When TaNiAl2 (No. 119) is calculated with PET-OMat-S (machine-learned potential), the cell volume per atom is 14.7 A^3/atom.
When CsBrF6 (R-3) is measured, the volume is 17.48 Å³/atom (diffraction). We ran PET-MAD-S 1.6 (machine-learned potential) on CsBrF6 (No. 148) and found that its cell volume per atom is 17.8 A^3/atom.
We ran MACE-MPA-0 (machine-learned potential) on Lu2TaAsO8 (No. 8) and found that its cell volume per atom is 12.1 A^3/atom.
When Sn3Se4S2 (No. 2) is calculated with PBE+D3(BJ), the cell volume per atom is 24.5 A^3/atom.